Computed values

MgZrN2 [P3m1]
functional: HSE06
calculated smallest valence-to-conduction band separation at the same k-point: 4.15 eV
calculated E_gap with SO coupling: 3.29 eV

GaAlSb2 [R3m]
functional: HSEsol
calculated smallest valence-to-conduction band separation at the same k-point: 1.04 eV
D_calc: 4.97 g/cm^3
formation energy with respect to competing phases: 3 meV per atom

RbCuTe3 [P-1]
functional: HSE06
calculated smallest valence-to-conduction band separation at the same k-point: 0.75 eV
calculated E_gap with SO coupling: 0.56 eV

NaGaTe2 [I4/mcm]
functional: HSE06
calculated smallest valence-to-conduction band separation at the same k-point: 1.04 eV

BiCdS2Cl [Pnma]
functional: HSE06
calculated smallest valence-to-conduction band separation at the same k-point: 2.78 eV
calculated E_gap with SO coupling: 2.25 eV

Ge4SeS3 [P-1]
functional: HSE06
calculated smallest valence-to-conduction band separation at the same k-point: 1.63 eV
calculated E_gap with SO coupling: 1.63 eV

calcite-type GaBO3 [R-3c]
functional: HSE06
calculated smallest valence-to-conduction band separation at the same k-point: 6.26 eV

In2Ge2O7 [Fd-3m]
functional: HSE06
calculated smallest valence-to-conduction band separation at the same k-point: 3.18 eV
experiment: In2Ge2O7 (C2/m): band gap = 4.43 eV

K6ZnSe4 [P6_3mc]
functional: r²SCAN+rVV10
calculated smallest valence-to-conduction band separation at the same k-point: 2.01 eV

Hg3In2Te6 [C2]
functional: HSE06
calculated smallest valence-to-conduction band separation at the same k-point: 1.00 eV
calculated E_gap with SO coupling: 0.71 eV
experiment: Hg3In2Te6 (defect zincblende, F-43m): band gap = 0.72 eV (300 K, direct), band gap = 0.73 eV (single crystal, direct)

Ca2HfO4 [Pbca]
functional: HSE06
calculated smallest valence-to-conduction band separation at the same k-point: 6.18 eV

Zn2GeO4 [P4122]
functional: HSE06
calculated smallest valence-to-conduction band separation at the same k-point: 3.75 eV
calculated E_gap with SO coupling: 3.72 eV
D_calc: 6.09 g/cm^3
formation energy with respect to competing phases: 25 meV per atom
experiment: Zn2GeO4 (R-3): band gap = 4.68 eV, band gap = 4.4 eV (powder, diffuse reflectance); Zn2GeO4 (hexagonal, R-3): density = 4.82 g/cm³

TbScS3 [Pnma]
functional: HSE06
remark: 4f levels left out
calculated smallest valence-to-conduction band separation at the same k-point: 2.94 eV
calculated E_gap with SO coupling: 2.73 eV

tetragonal yttrium oxyfluoride [P4/nmm]
functional: HSE06
calculated smallest valence-to-conduction band separation at the same k-point: 6.92 eV
experiment: YOF (R-3m): band gap = 7.2 eV (powder)

Ag2MgSiS4 [I-4]
functional: HSE06
calculated smallest valence-to-conduction band separation at the same k-point: 3.19 eV
D_calc: 3.77 g/cm^3
formation energy with respect to competing phases: -9 meV per atom

chalcopyrite zinc silicon arsenide
functional: HSE06+D3
calculated smallest valence-to-conduction band separation at the same k-point: 1.70 eV
calculated E_gap with SO coupling: 1.63 eV
D_calc: 4.86 g/cm^3
formation energy with respect to competing phases: -101 meV per atom
experiment: smallest direct gap = 2.13 eV (300 K, A transition, electroreflectance), band gap = 1.7 eV (chalcopyrite, 300 K, direct), density = 4.7 g/cm³ (chalcopyrite)

Cs3Mg2Cl7 [I4/mmm]
functional: HSE06
calculated smallest valence-to-conduction band separation at the same k-point: 6.24 eV

CsGaS3 [P2_1/c]
functional: HSE06
calculated smallest valence-to-conduction band separation at the same k-point: 3.72 eV
experiment: optical gap = 2.78 eV (at an unstated temperature, by diffuse reflectance spectroscopy, on a powder)

ZnSb2Te4 [R-3m]
functional: HSE06
calculated smallest valence-to-conduction band separation at the same k-point: 0.54 eV

Ca3Fe4V6O24 [P-1]
functional: HSE06
calculated smallest valence-to-conduction band separation at the same k-point: 3.78 eV

Gd3RuO7 [Cmc21]
functional: HSE06
calculated smallest valence-to-conduction band separation at the same k-point: 2.40 eV
calculated E_gap with SO coupling: 2.08 eV

CsLaMo2O8 [C2/c]
functional: HSE06
calculated smallest valence-to-conduction band separation at the same k-point: 4.93 eV
D_calc: 5.47 g/cm^3
formation energy with respect to competing phases: 54 meV per atom

NaGaO2 (sodium gallate) [R-3m]
functional: HSE06
calculated smallest valence-to-conduction band separation at the same k-point: 5.23 eV
calculated E_gap with SO coupling: 5.01 eV
D_calc: 5.06 g/cm^3
formation energy with respect to competing phases: 51 meV per atom
experiment: NaGaO2 (β-NaFeO2 type, Pna21): density = 3.91 g/cm³

NaPrMo2O8 [I-4]
functional: HSE06
remark: 4f levels left out
calculated smallest valence-to-conduction band separation at the same k-point: 4.95 eV
calculated E_gap with SO coupling: 4.88 eV